davemaoite (calcium metasilicate) (Pm-3m), pressurized to 9 GPa
functional: LDA
volume per atom: 8.5 Å3/atom
measured: CaSiO3 (P-1) at ambient pressure: volume = 13.36 Å³/atom (diffraction)

monoclinic SbSe2 (C2/m), ε_biax = +2% in the (001) plane
functional: HSE06+D3
volume per atom: 29.3 Å3/atom

rhombohedral Zn4Hg3Te7 (R3m), R3m atomic arrangement with 29% mixed pairs
functional: PET-OMat-S (machine-learned potential)
volume per atom: 32.6 Å3/atom

rhombohedral ordered Sr0.5Ca0.5O (R-3m), ε_biax = -1% in the (0001) plane
functional: HSE06
volume per atom: 15.3 Å3/atom